r2SCAN+D3(BJ) predicts that HfZrS2Se2 in Pm, monoclinic has an average spacing between neighboring layers of 6.032 Å. DFT-HSE06 predicts that the (010) surface of Sr5AgO6 in C2/m (10.5 Å film) has a work function Φ of 2.56 eV. DFT-PBEsol gives a Ti_V center (14-fold site) in V2Ru3Fe3 in R3m, rhombohedral (1 of 8 replaced) a density of states within about 0.4 eV of the Fermi energy of 0.822 states/eV per atom, a spin polarization near EF of -2.31 %, a net spin magnetization integrated over the cell of 35.68 μB and a maximum atom-resolved spin moment of 2.923 μB. DFT-r2SCAN gives a neutral V_Hf center (site 3 of 3) in Hf3Ti2C2N3 in Imm2, orthorhombic (50-atom simulation cell) an avg. 1NN radial relaxation around the defect (+ outward, − inward) of 0.069 Å and a maximum host-atom displacement Δr_max of 0.166 Å. DFT-r2SCAN gives K2Ag2ZrTe4 in C2, monoclinic a length of lattice vector a of 6.470 Å, a length of lattice vector b of 14.75 Å and a lattice parameter c of 6.461 Å. DFT-PBEsol gives β-Cu2V2O7 (remark: not the ground state) a Debye temperature derived from elastic moduli of 378.2 K. MS-PBEl gives a neutral V_S center (next to 2 Mo and 1 Ta) in a sheet of TaMo2S6 (27-atom simulation cell) a work function Φ of 5.55 eV. DFT-r2SCAN gives a (001)-oriented surface of Ba2TaO4 in I4/mmm, tetragonal (6.6 Å thin film) a work function Φ of 2.58 eV. DFT-HSE06 gives Se substituting for P in KMoPO5Cl in P4/nmm (1 in 4) (remark: doubtful) a calculated widest band gap in the vicinity of the Fermi level of 2.478 eV. DFT-PBEsol gives La3Y2 in R-3m a compression modulus of 33 GPa. DFT-r2SCAN predicts that the (10-10) surface of YRhZn in P-62m (12.2 Å film) has an avg. NN distance rNN of 2.681 Å, a slab thickness d between the centres of the outermost atoms of 10.86 Å and a shortest nearest-neighbor distance of 2.539 Å. MS0 predicts that a Se_Te center in Ag3VTe4 in P-43m, cubic (1 of 16 replaced) (remark: doubtful: it includes the strain energy of another functional's geometry) has a substitution energy E_sub of -0.26 eV. DFT-HSE06 predicts that a N_O center (next to 2 Ca and 3 In) in CaIn2O4 in Cmcm, orthorhombic (1 of 16 replaced) has a calculated widest band gap in the vicinity of the Fermi level of 1.984 eV, a calculated HOMO-LUMO gap of 1.984 eV, a net spin magnetization integrated over the cell of 1 μB and a maximum atom-resolved spin moment of 0.709 μB. In the lab, undoped CaIn2O4 (orthorhombic, Pnma) shows a band gap of 3.88 eV (powder, diffuse reflectance). PET-MAD-S 1.6 (machine-learned potential) predicts that Ba2Ag in Pnma, orthorhombic has an arithmetic mean of the Voigt and Reuss shear moduli of 6.64 GPa, a VRH Young's modulus of 16.96 GPa, a Poisson's ratio (Hill) of 0.277, a polycrystalline P-wave velocity of 2.181 km s⁻¹, a speed of sound (shear waves, polycrystal) of 1.211 km s⁻¹ and a Debye temperature derived from elastic moduli of 111.5 K. AM05 predicts that a neutral S_Te center in MgZn5S5Te in P3m1, trigonal (48-atom supercell, referenced to the pure elements) (remark: doubtful: it includes the strain energy of another functional's geometry) has a formation energy E_f of -1.00 eV. SOGGA gives a (11-20)-oriented surface of Co3PdNi2 in P3m1, trigonal (7.6 Å thin film) a calculated band gap of 0.00 eV. DFT-HSE06 gives a (010)-oriented surface of MgZn3S4 in Cm, monoclinic (5.8 Å thin film) a VBM depth below vacuum of 6.88 eV. r2SCAN+rVV10 gives a neutral Rh_Al center in RhCoAl2 in Fm-3m, cubic (32-atom supercell, referenced to the pure elements) a formation energy E_f of 2.79 eV. r2SCAN+rVV10 predicts that a Mo_Si center in Bi4Si3O12 in I-43d, cubic (1 of 6 replaced) has a substitution energy E_sub of 5.24 eV. HSE06+D3(BJ) gives a neutral Ga vacancy (site 5 of 6) in InGa3TeSe3 in P1 (32-atom cell) a calculated widest band gap in the vicinity of the Fermi level of 1.189 eV and a calculated HOMO-LUMO gap of 0.000 eV. DFT-HSE06 predicts that a neutral H interstitial in Ba2YAg3Bi4 in P-4m2 (30-atom cell, from the pure elements) (remark: doubtful: it includes the strain energy of another functional's geometry) has a formation energy E_f of -0.54 eV. DFT-r2SCAN gives Pd3Ag7 in P-1, triclinic a density of states within about 0.4 eV of the Fermi energy of 0.274 states/eV per atom. MACE-MPA-0 (machine-learned potential) predicts that a neutral Se-on-Cu antisite in a sheet of CuBiSeTe (32-atom cell, from the pure elements) has a formation energy E_f of 1.03 eV. DFT-r2SCAN predicts that Ga substituting for Zn in CsRb3Zn2Sn2 in Pm (1 in 8) has a length of lattice vector a of 6.777 Å, a length of lattice vector b of 6.723 Å, a lattice parameter c of 7.526 Å, an average distance from the dopant site to its 2 nearest neighbors of 2.618 Å and a change in average atomic volume of -0.324 %.